How well do first-principles methods describe C5H7NO5S (P21/c)?

Volume. Calculations give 9.21 Å³/atom with r2SCAN+rVV10. Experiment gives 10.17 Å³/atom (100 K, diffraction).